Benchmark for Ho2Cu2O5 (Pna21)

Volume: calculated: r2SCAN+U 12.89 Å³/atom; r2SCAN 12.87 Å³/atom | lab: 13.10 Å³/atom (diffraction); 13.09 Å³/atom (diffraction)